Task: estimate the HSE06 result for a (100) surface slab of Na₃H₂I (about 9 Å thick (on the ordered crystal's own axes), with Ag for the outermost Na).
Answer: E_vac − E_CBM 2.89 eV

Q: What does LAK give for In substituting for Mg in CaMgGa2 [Fm-3m] (1 in 8)?
A: The theoretical HOMO-LUMO gap is 0.000 eV.

Task: estimate the HSE06 result for the (10-10) surface of SrZn2 [P63/mmc] (5.0 Å film).
Answer: E_vac − EF 2.45 eV

Task: estimate the r2SCAN result for La₅Pd₂Au [I4/mcm, No. 140].
Answer: density of electronic states g(E) within roughly 0.4 eV on either side of the Fermi level 1.072 states/eV per atom

Q: What does r2SCAN give for the Mg_Pt defect in L12 Fe₃Pt (1 in 8)?
A: The density of electronic states g(E) within roughly 0.4 eV on either side of the Fermi level is 0.846 states/eV per atom, the spin polarization around the Fermi energy is -72.56 %, the cell spin magnetic moment is 73.04 Bohr magnetons and the max. atomic spin moment ms is 3.060 Bohr magnetons.

Task: estimate the r²SCAN+D3(BJ) result for the H_O defect in AgNCO [P2₁/m, No. 11] (1 in 8).
Answer: cell spin magnetic moment 1 Bohr magnetons and max. atomic spin moment ms 0.140 Bohr magnetons

Task: estimate the r2SCAN result for the (10-10) surface of Ti2Ni3Cu3 [R32] (9.8 Å film).
Answer: E_vac − EF 4.28 eV

Task: estimate the MACE-MPA-0 (machine-learned potential) result for K₂Pd₂CoS₄ [Fmmm, No. 69] (remark: without LO-TO splitting).
Answer: highest phonon wavenumber at q = 0 (without LO–TO splitting) 346 cm-1

Task: estimate the N12 result for the In_Al defect (next to 9 Al and 3 Co) in CoCu₂Al₂ [R3m, No. 160] (1 in 14).
Answer: density of electronic states g(E) within roughly 0.4 eV on either side of the Fermi level 0.653 states/eV per atom, spin polarization around the Fermi energy -33.02 %, cell spin magnetic moment 6.212 Bohr magnetons and max. atomic spin moment ms 1.071 Bohr magnetons

Q: What does HSE06 give for CoNiGe [Pmc2₁, No. 26] (remark: doubtful: it includes the strain energy of another functional's geometry)?
A: The formation energy per atom is -0.02 eV per atom.

Q: What does vdW-DF-cx give for La₂YSb₂ [P4/mbm, No. 127] (remark: doubtful: it includes the strain energy of another functional's geometry)?
A: The formation energy per atom is -1.05 eV per atom.

Q: What does PBEsol give for a (112̄0)-oriented surface of V₂RhC [P6₃/mmc, No. 194] (4.2 Å film)?
A: The density of electronic states g(E) within roughly 0.2 eV on either side of the Fermi level is 0.952 states/eV per atom.

Q: What does PBEsol give for the W_Sn defect in distrontium stannate [P4₂/ncm, No. 138] (1 in 4)?
A: The substitutional energy is 0.36 eV.

Task: estimate the HISS result for a (0001)-oriented surface of Fe₄CoAl₂ [R3̄m, No. 166] (5.8 Å film) (remark: doubtful: it includes the strain energy of another functional's geometry).
Answer: specific surface energy 2.24 J/m2

Task: estimate the HSE06 result for a (101̄0)-oriented surface of Cs₂BiF₆ [P3̄m1, No. 164] (22.4 Å film) (remark: doubtful: it includes the strain energy of another functional's geometry).
Answer: specific surface energy 0.13 J/m2

Q: What does SevenNet-0 (machine-learned potential) give for the As_S[0] defect (site 2 of 2) in Y₈As₃PS₄ [R3̄m, No. 166] (32-atom cell, from the pure elements)?
A: The formation energy is 1.15 eV.

Q: What does HSE06 give for a (010)-oriented surface of TiCo₂NiSi₂ [P2₁/m, No. 11] (3.6 Å film) (remark: doubtful: it includes the strain energy of another functional's geometry)?
A: The specific surface energy is 2.35 J/m2.

Q: What does r²SCAN+SOC give for Hf₄NiSn [P4/mcc, No. 124]?
A: The density of electronic states g(E) within roughly 0.4 eV on either side of the Fermi level is 0.969 states/eV per atom.

Q: What does HISS give for Cd substituting for Ga in Au5Ga2Ge2 [C2/m] (1 in 6)?
A: The density of electronic states g(E) within roughly 0.4 eV on either side of the Fermi level is 0.284 states/eV per atom.

Task: estimate the r²SCAN+SOC result for a (100)-oriented surface of ThRuSi₃ [I4mm, No. 107] (8.4 Å film).
Answer: E_vac − EF 4.02 eV

Task: estimate the SOGGA result for the Lu_Sn defect in kesterite copper zinc tin selenide (1 in 4).
Answer: substitutional energy -2.10 eV

Task: estimate the LDA result for a (112̄0)-oriented surface of CsRbPtC₂ [P3m1, No. 156] (8.2 Å film) (remark: doubtful: it includes the strain energy of another functional's geometry).
Answer: specific surface energy 0.38 J/m2

Q: What does HSE06 give for the I_S defect (site 1 of 2) in ordered CdS₀.₅Se₀.₅ [I2₁2₁2₁, No. 24] (1 in 8)?
A: The theoretical maximum gap around the Fermi energy is 1.619 eV and the theoretical HOMO-LUMO gap is 0.000 eV.

Task: estimate the EAM (force field) result for MoAl5 [R32] (remark: doubtful: it relaxed to a cell whose proportions differ from the given one's by over 8%).
Answer: volume 17.2 Å³/atom
In the lab, MoAl5 (R-3c) shows a volume of 15.47 Å³/atom (diffraction).